{"compound": "CdO5Ti2(110)", "space_group": "Cmcm", "method": "r2SCAN", "specific surface energy [J/m²]": 0.84}
{"compound": "SnSeS", "space_group": "P-3m1", "method": "r2SCAN+rVV10", "bulk modulus [GPa]": 34}
{"compound": "CTe2Ti2", "space_group": "R-3m", "method": "optB86b-vdW", "enthalpy of formation [eV per atom]": -0.71}
{"compound": "ordered In0.5Al0.5Sb", "space_group": "R3m", "system": "temperature: 300", "method": "r2SCAN+rVV10", "lattice thermal conductivity along [001] at 300 K obtained by solving the BTE with r2SCAN force constants [W/m-K]": 13.18}
{"compound": "MgSnP2", "space_group": "I-42d", "method": "r2SCAN", "net magnetic moment μ [μB per atom]": 0.00}
{"compound": "normal spinel Mg2O4Ti", "space_group": "Fd-3m", "method": "r2SCAN+U", "highest Γ-point phonon frequency without LO–TO splitting [cm⁻¹]": 780, "strength of the most intense infrared absorption line normalised to the summed strength of all lines [%]": 50, "IR intensity of the strongest mode [km/mol per formula unit]": 2895, "total integrated infrared absorption intensity per unit volume [km/mol per Å³]": 77.81, "expt.": "Mg2O4Ti (alloy, Fd-3m): highest zone-centre phonon 728 cm⁻¹ (Raman spectroscopy)"}
{"compound": "ordered HgAs0.5P1.5", "space_group": "P21", "method": "r2SCAN+rVV10", "bulk modulus [GPa]": 61}
{"compound": "CaCu6O8", "space_group": "Fm-3m", "system": "(331) surface", "method": "r2SCAN", "specific surface energy [J/m²]": 0.79}
{"compound": "MnO4W", "space_group": "P2/c", "method": "r2SCAN+U", "computed direct band gap [eV]": 2.68}
{"compound": "CuGaHg2Te4(001)", "space_group": "I-42m", "method": "r2SCAN+rVV10", "ionization potential [eV]": 4.86}
{"compound": "Cu3AuO2", "space_group": "R-3m", "method": "r2SCAN+U", "net magnetic moment μ [μB per atom]": 0.00}
{"compound": "Sc7Si12", "space_group": "P6/m", "method": "PBEsol", "enthalpy of formation [eV per atom]": -0.64}
{"compound": "SnO2", "space_group": "Pbcn", "system": "temperature: 300", "method": "Boltzmann equation in PET-MAD, on a structure that the potential relaxed and DFT didn't", "coherence (tunnelling) conductivity normalised to total κ_L at 300 K (BTE, MLIP force constants) [%]": 0.98, "4ph share of the total scattering rate of heat-carrying phonons at 300 K (phonon BTE with an ML potential) [%]": 2.4, "phonon mean free path at 50% cumulative lattice thermal conductivity at 300 K (BTE, machine-learning potential) [nm]": 98.2, "κ_ph(300 K) along a from Boltzmann transport with a machine-learned force field [W/m-K]": 27.20, "BTE-calculated LTC along the b axis at 300 K using a machine-learning force field (MLFF) [W/m-K]": 25.23, "lattice contribution to the c-axis thermal conductivity at 300 K from Boltzmann transport theory with a machine learning potential (MLP) [W/m-K]": 31.15, "expt.": "SnO2 (P42/mnm): thermal conductivity 98 W/(m K) (along c, 300 K); SnO2 (rutile, P42/mnm): thermal conductivity 55 W/(m K) (in the basal plane)"}
{"compound": "Al4Gd4O11(021)", "space_group": "Pm", "method": "r2SCAN", "specific surface energy [J/m²]": 1.58}
{"compound": "GdO19Ta7(10-12)", "space_group": "P-6c2", "method": "r2SCAN", "specific surface energy [J/m²]": 1.29}
{"compound": "BCu2LaS4", "space_group": "P3121", "method": "r2SCAN", "enthalpy of formation [eV per atom]": -1.10}